Calculated properties

Hf5S2Se6Te2 in P3m1 (+1.2% biaxial strain in the (0001) plane) was studied in v2-sregTM, where its density of states N(E) averaged over approximately EF ± 0.4 eV equals 0.195 states/eV per atom.
ZrLuSi2 in Amm2 (on the lattice of YLuSi2) was studied in PET-OMat-S (machine-learned potential), where its bulk modulus B equals 75 GPa.
Zn3LiKO4 in Cm was studied in r²SCAN, where its theoretical energy band gap equals 2.16 eV.
Within PET-OMat-S (machine-learned potential), Si2CO6 in C2 is found to have a volume per atom of 10.7 Å3/atom.
Se3Te2 in Cc was studied in vdW-DF-cx, where its theoretical energy band gap equals 0.69 eV. In the lab, Te0.4Se0.6 (alloy, P3121) shows a band gap of 1.25 eV (film, transmittance and reflectance).
Within MACE-MPA-0 (machine-learned potential), CoGaGe in Pnma is found to have a bulk modulus B of 116 GPa.
Within PBEsol, Al4AuCuZr6 in I4/mmm is found to have a volume per atom of 18.4 Å3/atom.
Within r²SCAN, TaNiPt in C2/m (at 3 GPa) is found to have a volume per atom of 14.6 Å3/atom.
Within PBEsol, CuMnSc2Si4 in Amm2 is found to have a volume per atom of 14.2 Å3/atom.
CoPt4CrP in P4/mmm (on the lattice of CrPt4PdP) was studied in PBEsol+DMFT, where its theoretical energy band gap equals 0.00 eV.
Within r2SCAN+D3(BJ), C14H4S12 in P-1 (+3% uniaxial strain along [010]) (remark: doubtful: the cells may differ in a second way, such as a distortion that only some of them made, so their differences needn't come from the stated change) is found to have a volume per atom of 15.4 Å3/atom. Experimentally, unstrained C14H4S12 (P-1) has a volume of 15.67 Å³/atom (292 K, diffraction).
AgZnBi in C2/m (-1.2% biaxial strain in the (010) plane) was studied in LDA, where its density of states N(E) averaged over approximately EF ± 0.2 eV equals 0.264 states/eV per atom.
PdRu3Zr2Si2Ge in Amm2 was studied in r²SCAN, where its crystal density equals 8.598 g/cm³, its mean nearest-neighbour distance equals 2.524 Å, its a-axis length equals 3.872 Å, its b equals 10.81 Å, its c equals 6.652 Å and its ⟨d⟩ from the Pd site to its 7 NNs equals 2.697 Å.
cadmium oxide in Fm-3m (+2% biaxial strain in the (001) plane) was studied in PET-OMat-S (machine-learned potential), where its total energy per atom referenced to zero strain equals 4.999 meV per atom and its average in-plane normal stress (+ tensile, − compressive) equals 2.831 GPa.
Within PET-OMat-S (machine-learned potential), Fe2Sr3O4I2 in I4/mmm is found to have a volume per atom of 21.5 Å3/atom.
SrCaP2Te3Se3 in P1 was studied in r2SCAN+D3(BJ), where its enthalpy of formation equals -0.86 eV per atom.
As2S2Se in R3m was studied in HSE06+D3, where its electron effective mass m* equals 0.20 m0.
Within BEEF-vdW, SiSb4Se7 in P-3m1 is found to have a lowest zone-centre optic mode frequency (negative when imaginary) of -83.33 1/cm.
Within HSE06, CoUP2 in P4/nmm (+2% uniaxial strain along [001]) (remark: doubtful) is found to have a total energy per atom referenced to zero strain of 3.371 meV per atom and an axial stress under uniaxial loading (tensile positive) of 3.417 GPa.
Within MACE-MPA-0 (machine-learned potential), stannite SnCdCu2Te4 is found to have a volume per atom of 31.2 Å3/atom.
UAsTe in P4/nmm (+1.5% biaxial strain in the (001) plane) was studied in AM05, where its theoretical energy band gap equals 0.00 eV. Experiment gives unstrained UAsTe (UGeTe type, I4/mmm) a band gap of 0 eV (metallic, no gap).
Within PBEsol, Mg2BaSi2O7 in C2/c (+1% uniaxial strain along [100]) (remark: without LO-TO splitting) is found to have a highest-frequency Γ mode without LO–TO splitting of 1012 1/cm.
In3Fe2 in P-3m1 was studied in r²SCAN, where its lowest zone-centre optic mode frequency (negative when imaginary) equals 71.99 1/cm.
Within PBEsol, Al2Co in Fm-3m is found to have a bulk modulus B of 126 GPa.
MgBaF2 in R-3m was studied in PBEsol, where its volume per atom equals 23.0 Å3/atom.
Within HSE06, CoTa in Pm-3m (-2% biaxial strain in the (001) plane) (remark: not the ground state) is found to have a density of states N(E) averaged over approximately EF ± 0.2 eV of 0.208 states/eV per atom, a spin polarization near EF of 25.82 % and a highest spin moment of any atom of 1.860 Bohr magnetons.
La9Mn2Sn3 in P-3m1 was studied in BLYP (remark: doubtful: it includes the strain energy of another functional's geometry), where its enthalpy of formation equals -0.28 eV per atom.
AlW6Mo in R-3m was studied in LDA, where its density of states N(E) averaged over approximately EF ± 0.2 eV equals 0.567 states/eV per atom.
C6H5BrN2 in P-1 (at 4 GPa) was studied in rVV10 (remark: doubtful), where its harmonic mean of the directional hole effective masses equals 5.574 m0.
Within r²SCAN, bismuth tungstate in Aea2 is found to have an enthalpy of formation of -1.86 eV per atom. In experiments on Bi2WO6 (Pca21), the formation enthalpy is -1441 kJ/mol, or -1.659 eV/atom (oxide-melt solution calorimetry).
Within PBEsol, Al2BaGeO6 in R-3 (remark: doubtful: two programs disagree under PBEsol) is found to have a harmonic mean of the directional hole effective masses of 1.879 m0.
Within r²SCAN, MgLaPtIn3 in Pmma is found to have a volume per atom of 23.2 Å3/atom.